Computed values

Formula, Symmetry, System, lab value, Method, Remark, Result
Ta₃Ti₃Si₄, Amm2, -, -, PET-OMat-S (machine-learned potential), without LO-TO splitting, ω_max(Γ) 468 cm-1
HfAg₂Rb₂Se₄, C222, -, -, PBE0, -, theoretical minimum direct band gap 3.699 eV; median ħω of optical transitions 7.223 eV
SnLaTe₃, P3̄1m, -, -, r2SCAN+D3(BJ), -, mh* (harmonic average over directions) 0.904 m_e
scheelite-type yttrium orthovanadate, I4₁/a, -, YVO4 (I41/amd): volume 13.28 Å³/atom (diffraction), DFT-HSE06, -, cell volume per atom 12 Å³/atom
HfW2O8, P-3m1, -, -, HSE06+D3, -, theoretical bandgap energy 5.3 eV
MgGaInO₄, R3m, "(0001) biaxial strain, ε = +1.6%", -, optB88-vdW, -, E_strained − E_unstrained 4.930 meV atom⁻¹; average in-plane stress (σxx + σyy)/2 (tensile > 0) 3.821 GPa
lanthanum oxyorthosilicate, C2/c, "(001) biaxial strain, ε = -1.5%", -, AM05, -, conduction-band effective mass 0.84 m_e
TaHfGe, P4/nmm, -, -, DFT-PBEsol, -, ΔEf -0.6 eV/atom
MnCo2Al, Fm-3m, -, -, PET-OMat-S (machine-learned potential), -, polycrystalline P-wave velocity 6.989 km/s; polycrystalline shear wave velocity 3.860 km/s; Debye characteristic temperature from elastic data 567.6 K
Sr8SnPbO12, R-3, "+2% uniaxial strain along [11-20], other dimensions held", -, DFT-r2SCAN, -, mean NN distance 2.298 Å; shortest Sr–neighbor distance in the first coordination shell 2.483 Å; d_max from Sr to its first coordination shell 3.013 Å
HfSn2GeO8, Cmmm, -, -, WC, -, theoretical bandgap energy 1.8 eV
Cu₂NaRbH₄, F4̄3m, -, -, DFT-PBEsol, -, theoretical minimum direct band gap 2.156 eV
V2CrMn, P4/mmm, -, -, DFT (LDA), -, Debye characteristic temperature from elastic data 569.1 K
Ce₂GeBr₂, P3̄m1, -, -, r2SCAN+D3(BJ), -, N(E) within ~0.2 eV of EF 2.284 states/eV per atom; spin polarization around the Fermi energy 97.32 %; highest spin magnetic moment among all atomic sites 0.921 μB
Mg2V3O8, C2/m, +1.5% biaxial strain in the (001) plane, -, WC, -, magnetic moment per atom 0.1 Bohr magnetons per atom
NiPtAg4Cu10, Pm, -1.5% uniaxial strain along [001], -, SevenNet-l3i5 (machine-learned potential), -, E_strained − E_unstrained 1.483 meV atom⁻¹; σ_uniaxial (tensile > 0) -2.317 GPa
CuMnV₁₀Si₄, I4̄2m, under 20 GPa pressure, -, DFT-PBEsol, -, N(E) within ~0.4 eV of EF 0.692 states/eV per atom
CAl₄Cl₆O, R3m, under 1 GPa pressure, -, rVV10, doubtful, mh* (harmonic average over directions) 1.630 m_e
ZrTiNbSb, I4/mmm, -, -, HISS, -, cell volume per atom 19 Å³/atom
V9MoW, Cm, at 1.5 GPa, -, DFT-r2SCAN, -, cell volume per atom 14 Å³/atom
Nb2Rh2GaBi, I-42d, -, -, DFT-PBEsol, without LO-TO splitting, ω_max(Γ) 241 cm-1
CoAu5, C2/m, -, -, PET-OMat-S (machine-learned potential), -, lowest Γ-point phonon frequency excluding acoustic modes (imaginary reported as negative) 49.63 cm-1
In₂B₄AsPSb₄, Cm, -, -, PET-OMAD-S (machine-learned potential), -, arithmetic mean of the Voigt and Reuss shear moduli 26.05 GPa; polycrystalline Young's modulus (Hill) 67.40 GPa; isotropic Poisson ratio (VRH) 0.294; polycrystalline P-wave velocity 3.883 km/s; polycrystalline shear wave velocity 2.098 km/s; Debye characteristic temperature from elastic data 255.8 K
ilmenite-type zinc metatitanate, -, -, formation enthalpy -309.1 kcal/mol (298 K), RPA@r2SCAN, doubtful: it includes the strain energy of another functional's geometry, ΔEf -2.6 eV/atom
fluorite-type nickel disilicide, -, "(001) biaxial strain, ε = -0.75%", -, DFT-PBEsol, without LO-TO splitting, ω_max(Γ) 339 cm-1
Mo₃Ni₂O₈, P6₃mc, "(0001) biaxial strain, ε = +2%", -, PBEsol+DMFT, doubtful: a label or description may not fit the structure that was computed, max. long-lived d moment (PM state) 1.879 μB; maximum equal-time d-shell moment 1.925 μB
aluminum titanate, Pnnm, "(010) biaxial strain, ε = +1%", -, rigid-ion Morse (force field), -, cell volume per atom 12 Å³/atom
SnInCo, F4̄3m, -, -, MS-PBEl, -, N(E) within ~0.2 eV of EF 0.701 states/eV per atom; average electron speed at the Fermi level 5.967 10⁵ m/s
TiNb11, Immm, at 4 GPa, -, DFT-r2SCAN, -, a-axis lattice constant 4.627 Å; cell parameter along the b axis 9.268 Å; length of lattice vector c 9.795 Å; calculated density 8.458 g/cm^3; mean NN distance 2.810 Å; shortest Ti–neighbor distance in the first coordination shell 2.842 Å
YSe, Fm-3m, on the lattice of YPo, -, DFT-PBEsol, -, theoretical bandgap energy 0.0 eV
PtRu, Pm3̄m, -, -, DFT-PBEsol, -, N(E) within ~0.2 eV of EF 1.425 states/eV per atom; average electron speed at the Fermi level 3.987 10⁵ m/s
Y2ScRu9, R-3m, -, -, DFT-PBEsol, -, magnetic moment per atom 0.0 Bohr magnetons per atom